Computed values

- SnGeO4, 2D form, uniaxially strained by -0.8% along a shortest lattice vector: DFT-PBEsol lattice parameter a 3.007 Å, unit-cell parameter b 5.271 Å, mean nearest-neighbor separation 1.962 Å, distance between the outermost atomic planes 2.008 Å, minimum first-shell coordination distance d_min of Sn 2.060 Å, maximum first-shell bond length around tin 2.092 Å
- MnOsPtGa (R3m), +1.5% uniaxial strain along [0001]: DFT-PBE lattice parameter a 4.305 Å, c lattice constant 10.78 Å, mass per unit volume 14.68 g cm⁻³, mean nearest-neighbor separation 2.639 Å, minimum first-shell coordination distance d_min of Os 2.636 Å, maximum first-shell bond length around osmium 2.715 Å
- Mg2ZnN2 (I4/mmm): DFT-PBEsol lattice parameter a 3.125 Å, c lattice constant 12.14 Å, mass per unit volume 3.980 g cm⁻³, mean nearest-neighbor separation 1.959 Å
- one-dimensional long-period superstructure PdCu3 (P4/mmm), pressurized to 4.5 GPa: DFT-PBEsol lattice parameter a 3.639 Å, c lattice constant 25.24 Å, mass per unit volume 10.33 g cm⁻³, mean nearest-neighbor separation 2.560 Å, minimum first-shell coordination distance d_min of Cu 2.557 Å, maximum first-shell bond length around copper 2.573 Å
- In2SbAs (P-4m2), at 4 GPa: DFT-PBE lattice parameter a 4.423 Å, c lattice constant 6.238 Å, mass per unit volume 5.802 g cm⁻³, mean nearest-neighbor separation 2.676 Å, minimum first-shell coordination distance d_min of Sb 2.769 Å, maximum first-shell bond length around antimony 2.769 Å
- TaNb4VN6 (P-6), +1% [1-100] uniaxial strain: DFT (r2SCAN) lattice parameter a 5.213 Å, c lattice constant 5.723 Å, mass per unit volume 8.537 g cm⁻³, mean nearest-neighbor separation 2.073 Å, minimum first-shell coordination distance d_min of Nb 2.035 Å, maximum first-shell bond length around niobium 2.154 Å
- TiWO5 (Pmn21), biaxial ε_∥ = +0.5%, (001) plane: DFT-PBEsol lattice parameter a 3.810 Å, unit-cell parameter b 3.871 Å, c lattice constant 12.51 Å, mass per unit volume 5.610 g cm⁻³, mean nearest-neighbor separation 1.812 Å, minimum first-shell coordination distance d_min of O 1.701 Å
- HfZr2NbO8 (Pmm2), -1.5% [100] uniaxial strain: DFT-PBEsol lattice parameter a 3.508 Å, unit-cell parameter b 3.592 Å, c lattice constant 10.23 Å, mass per unit volume 7.493 g cm⁻³, mean nearest-neighbor separation 2.052 Å, minimum first-shell coordination distance d_min of Hf 2.047 Å
- Ti3VO6 (R3), +1.5% [11-20] uniaxial strain: DFT-PBEsol lattice parameter a 4.999 Å, c lattice constant 13.89 Å, mass per unit volume 4.767 g cm⁻³, mean nearest-neighbor separation 1.977 Å, minimum first-shell coordination distance d_min of V 2.020 Å, maximum first-shell bond length around vanadium 2.043 Å
- InGaAlN3 (P3m1): DFT-PBE lattice parameter a 3.292 Å, c lattice constant 8.160 Å, mass per unit volume 5.498 g cm⁻³, mean nearest-neighbor separation 1.967 Å, minimum first-shell coordination distance d_min of Ga 1.976 Å, maximum first-shell bond length around gallium 2.007 Å
- Pb2ScBiO6 (P4/mmm): DFT-PBE lattice parameter a 4.201 Å, c lattice constant 8.358 Å, mass per unit volume 8.604 g cm⁻³, mean nearest-neighbor separation 2.227 Å
- TiNbN2 (P4/mmm), +0.5% [001] uniaxial strain: DFT-PBEsol lattice parameter a 3.039 Å, c lattice constant 4.317 Å, mass per unit volume 7.028 g cm⁻³, mean nearest-neighbor separation 2.149 Å, minimum first-shell coordination distance d_min of Nb 2.149 Å, maximum first-shell bond length around niobium 2.159 Å
- rutile TiO2 (P42/mnm): DFT-PBEsol lattice parameter a 4.585 Å, c lattice constant 2.938 Å, mass per unit volume 4.295 g cm⁻³, mean nearest-neighbor separation 1.941 Å [expt.: a = 4.584, c = 2.953 Å (rutile), density = 4.24 g/cm³ (rutile)]
- FeNbAs2Cl2 (P-6m2), magnetic ordering: ferromagnetic: PBE+D3(BJ) lattice parameter a 3.089 Å, c lattice constant 12.99 Å, mass per unit volume 5.716 g cm⁻³, mean nearest-neighbor separation 2.462 Å
- InAlSb2 (P-4m2): DFT (LDA) lattice parameter a 4.454 Å, c lattice constant 6.270 Å, mass per unit volume 5.144 g cm⁻³, mean nearest-neighbor separation 2.696 Å, minimum first-shell coordination distance d_min of In 2.781 Å, maximum first-shell bond length around indium 2.781 Å
- Ga2NP (Cm), +1% [001] uniaxial strain: DFT-PBEsol lattice parameter a 12.92 Å, unit-cell parameter b 3.508 Å, c lattice constant 6.142 Å, mass per unit volume 4.955 g cm⁻³, mean nearest-neighbor separation 2.076 Å, minimum first-shell coordination distance d_min of P 2.252 Å
- In2SeS (P-6m2), biaxial ε_∥ = +1.5%, (0001) plane: PBE+D3(BJ) lattice parameter a 4.015 Å, c lattice constant 16.30 Å, mass per unit volume 4.970 g cm⁻³, mean nearest-neighbor separation 2.611 Å, minimum first-shell coordination distance d_min of S 2.567 Å, maximum first-shell bond length around sulfur 2.567 Å
- CuMnTiO4 (Imma): PBE+U lattice parameter a 5.925 Å, unit-cell parameter b 5.935 Å, c lattice constant 8.969 Å
- BiSbSe3 (Pnma): PBE+D3(BJ) lattice parameter a 11.58 Å, unit-cell parameter b 4.052 Å, c lattice constant 11.46 Å, mass per unit volume 7.013 g cm⁻³, mean nearest-neighbor separation 2.742 Å
- TiNbSi4 (F222): DFT-PBEsol lattice parameter a 4.783 Å, unit-cell parameter b 8.256 Å, c lattice constant 8.567 Å, mass per unit volume 4.970 g cm⁻³, mean nearest-neighbor separation 2.533 Å, minimum first-shell coordination distance d_min of Nb 2.572 Å
- C15b MgGdNi4: DFT-PBEsol lattice parameter a 6.919 Å, mass per unit volume 8.347 g cm⁻³, mean nearest-neighbor separation 2.572 Å [expt.: a = 7.037 Å (powder X-ray diffraction)]
- Ba2CrAlO5 (Imma): PBE+U lattice parameter a 5.782 Å, unit-cell parameter b 15.01 Å, c lattice constant 5.983 Å
- Pb2FeO3F (P4/nmm): PBE+U lattice parameter a 3.963 Å, c lattice constant 13.38 Å
- AlP (P63/mmc), at 2 GPa: rev-vdW-DF2 lattice parameter a 3.918 Å, c lattice constant 6.844 Å, mass per unit volume 2.115 g cm⁻³, mean nearest-neighbor separation 2.262 Å, average distance from the P site to its 3 nearest neighbors 2.262 Å [expt.: AlP (zincblende, F-43m) at ambient pressure: density = 2.424 g/cm³ (calculated from unit cell)]